{"compound": "TiZrSrBaO6", "space_group": "F-43m, #216", "system": "+4.5% strain applied along the [001] axis", "method": "PET-OMAD-S (machine-learned potential)", "cell volume per atom [A^3/atom]": 13.5}
{"compound": "Zr2IrRh3", "space_group": "R-3m", "method": "PBEsol+DMFT", "maximum long-time d-shell magnetic moment in the paramagnetic phase [μB]": 0.057, "maximum short-time (τ = 0) d-shell moment [μB]": 1.262, "quasiparticle mass renormalisation": 1.066}
{"compound": "CrSbS4", "system": "sheet", "method": "DFT (PBEsol)", "remark": "not the ground state", "mean nearest-neighbor separation [Å]": 2.395, "out-of-plane distance between the outermost atoms [Å]": 2.865, "lattice parameter along the a axis [Å]": 3.494, "lattice parameter b [Å]": 6.106, "mean distance d_avg of the 4 nearest atoms from the Sb site [Å]": 2.524}
{"compound": "RhFe7Re4Si4", "space_group": "P-43m, #215", "method": "DFT (LDA)", "D(E) averaged from about 0.4 eV below to about 0.4 eV above EF [states/eV per atom]": 0.933, "spin polarisation near the Fermi level [%]": 37.26, "largest atomic spin magnetic moment [μB]": 1.332}
{"compound": "kotulskite (PdTe)", "space_group": "P63/mmc, #194", "method": "DFT (r2SCAN)", "D(E) averaged from about 0.2 eV below to about 0.2 eV above EF [states/eV per atom]": 0.473, "mean Fermi speed [10⁵ m/s]": 5.960}
{"compound": "MgSiO3 ilmenite", "method": "TASK", "onset of the high-absorption region (α ≥ 10/μm) [eV]": 9.533, "reflectance at 589 nm [%]": 5.426, "RI at 589 nm": 1.607, "k at 589 nm": 0.000, "RI at 193 nm": 1.700, "k at 193 nm": 0.000, "measured": "MgSiO3 (enstatite): refractive index 1.66 (at 589 nm, single listed value)"}
{"compound": "Mg2SiO4", "space_group": "Fd-3m, #227", "method": "rigid-ion Morse (force field)", "cell volume per atom [A^3/atom]": 9.7, "measured": "volume 9.36 Å³/atom (diffraction)"}
{"compound": "ZrTiNi2Si2", "space_group": "P-4m2", "method": "N12", "softest optical mode frequency at q = 0 (negative if unstable) [cm-1]": 132.7}
{"compound": "ordered Ta2In0.5Ga0.5", "space_group": "C2/m, #12", "system": "biaxial ε∥ = +1%, (001) plane", "method": "DFT (r2SCAN)", "cell volume per atom [A^3/atom]": 18.2}
{"compound": "Sn2InAg9", "space_group": "P-6m2, #187", "system": "biaxial ε∥ = +1.5%, (0001) plane", "method": "DFT (PBEsol)", "remark": "doubtful", "strain-induced change in total energy [meV atom⁻¹]": 3.812}
{"compound": "CuCo2Ca2", "space_group": "Immm, #71", "system": "parallel spin configuration", "method": "hybrid DFT (HSE06)", "remark": "doubtful: the run may have ended in a false, metastable or unconverged electronic or spin state", "net spin moment [μ_B/atom]": 0.49}
{"compound": "GaY2Sc2N5", "space_group": "R-3m, #166", "method": "DFT (PBEsol)", "cell volume per atom [A^3/atom]": 12.0}
{"compound": "CI3F3Si", "space_group": "C2/m, #12", "system": "under an applied pressure of 4.5 GPa", "method": "DFT (LDA)", "conduction-band effective mass [mₑ]": 0.90}
{"compound": "MnMgSe2", "space_group": "P-4m2, #115", "system": "biaxial ε∥ = -1%, (001) plane", "method": "PBEsol+DMFT", "maximum long-time d-shell magnetic moment in the paramagnetic phase [μB]": 4.803, "maximum short-time (τ = 0) d-shell moment [μB]": 4.823}
{"compound": "YB2C", "space_group": "Pmma, #51", "method": "HISS", "calculated band gap Eg [eV]": 0.00}
{"compound": "Lu2Co3NiSi4", "space_group": "Ibam", "system": "Ibam order with 25% unlike pairs", "method": "DFT (PBEsol)", "E_f [eV/atom]": -0.88}